DFT results

crystal  symmetry  case  theory  remark  average volume per atom [Å3/atom]  experimental value
BiSbTe3  P21/m  -  PBEsol  -  34.6  -
FeLa3Sn  P4mm  -  N12  -  27.6  -
BP  R-3m  -  PBEsol  -  11.6  BP (F-43m): volume = 11.68 Å³/atom (diffraction)
Cs2I4Mg  I4/mmm  -  r2SCAN+D3(BJ)-ATM  -  45.7  -
Pt2Se3Te  P3m1  -  rVV10  -  22.9  -
Cd2Ga2S5  P-3m1  -  HSE06+D3  -  21.5  -
BiIrO6Sr2  P-1  -  SevenNet-l3i5 (machine-learned potential)  not the ground state  14.8  -
Pd4Ti  I4/m  -  PBEsol  -  14.6  -
scheelite CaO4W  -  +0.75% (001) biaxial strain  r2SCAN  -  13.1  unstrained CaO4W (I41/a): volume = 13.03 Å³/atom (diffraction)
ZrIr2In  I4/mmm  -  PBEsol  -  16.8  -
Li3PTe4  P-43m  -  revTPSS  -  39.0  -
CuRhScZr  F-43m  at a pressure of 6 GPa  HSE06  -  16.6  -
AlN2STi4  P-6m2  -  rSCAN  -  12.6  -
CaF6Te  Fm-3m  -  WC  -  20.5  -
Mg6S5Se  P-3m1  -  r2SCAN  -  18.1  -
AgCl7Cs2  I4/mmm  uniaxial strain ε = +2.4% along [001]  r2SCAN  -  31.9  -